DFT results

## KYCr2O6 (space group P4/mmm)
PET-OMat-S (machine-learned potential) results
bulk modulus: 156 GPa

## TaC (space group Fm-3m), on the lattice of VC
MACE-MPA-0 (machine-learned potential) results
bulk modulus: 695 GPa
observed: unstrained TaC (rock salt, Fm-3m): bulk modulus 283 GPa (single crystal, from measured single-crystal elastic constants)

## CsCl-type RhAl
MACE-MPA-0 (machine-learned potential) results
bulk modulus: 204 GPa

## cubic Ru (space group Fm-3m, no. 225)
PBE results
bulk modulus: 309 GPa
observed: Ru (P63/mmc): bulk modulus 320.8 GPa (300 K)

## AuAgPb2 (space group Fm-3m)
MACE-MPA-0 (machine-learned potential) results
bulk modulus: 51 GPa

## monoclinic WSnNa6O8 (space group P2, no. 3)
PET-MAD-S 1.6 (machine-learned potential) results
bulk modulus: 71 GPa

## rhombohedral KNbO3 (space group R3m)
LDA results
bulk modulus: 171 GPa
observed: KNbO3 (orthorhombic, Amm2): bulk modulus 143 GPa (300 K, isothermal, Murnaghan fit to 12 GPa, high-pressure X-ray diffraction)

## rhombohedral LaSm (space group R-3m, no. 166)
PET-OMat-S (machine-learned potential) results
bulk modulus: 27 GPa

## wurtzite AlSb (space group P63mc, no. 186)
LDA results
bulk modulus: 57 GPa
observed: AlSb (zincblende, F-43m): bulk modulus 58 GPa

## tetragonal Co3Rh3MoTi (space group P-4m2, no. 115)
MACE-MPA-0 (machine-learned potential) results
bulk modulus: 233 GPa

## hexagonal ScN (space group P63/mmc, no. 194)
PBE results
bulk modulus: 185 GPa
observed: ScN (Fm-3m): bulk modulus 221 GPa (powder, synchrotron XRD in a diamond anvil cell to 53.9 GPa)

## hexagonal Bi2Tl (space group P6/mmm, no. 191)
LDA results
bulk modulus: 51 GPa

## orthorhombic Sn9Ge3O16 (space group C222, no. 21)
MACE-MPA-0 (machine-learned potential) results
bulk modulus: 61 GPa

## Sc2YN3 (space group Immm)
PBEsol results
bulk modulus: 194 GPa

## hexagonal PdNi2 (space group P-6m2, no. 187)
EAM (force field) results
bulk modulus: 137 GPa

## Cu3Au-type La3In (space group Pm-3m)
PBEsol results
bulk modulus: 43 GPa

## rhombohedral BiGaIn2Li4 (space group R-3m, no. 166)
MACE-MPA-0 (machine-learned potential) results
bulk modulus: 28 GPa

## alpha-GaAgO2 (space group R-3m, no. 166)
optB88-vdW results
bulk modulus: 140 GPa
observed: bulk modulus 169 GPa (3-layer polytype, powder, synchrotron XRD to 9.7 GPa)

## hexagonal MoSiC2 (space group P63mc, no. 186)
PET-OMat-S (machine-learned potential) results
bulk modulus: 199 GPa

## rhombohedral CdBe3S2Te2 (space group R3m, no. 160), at the lattice parameters of Be3ZnS2Te2
MACE-MPA-0 (machine-learned potential) results
bulk modulus: 74 GPa

## GaAs (space group P63/mmc)
MACE-MPA-0 (machine-learned potential) results
bulk modulus: 71 GPa
observed: GaAs (zincblende, F-43m): bulk modulus 74.8 GPa

## hexagonal ZnTe (space group P63mc, no. 186)
PBE+D3(BJ) results
bulk modulus: 50 GPa
observed: ZnTe (F-43m): bulk modulus 50.9 GPa

## YGa3 (space group Pm-3m)
MACE-MPA-0 (machine-learned potential) results
bulk modulus: 63 GPa

## trigonal Zr2S3Se (space group P3m1, no. 156)
LDA results
bulk modulus: 43 GPa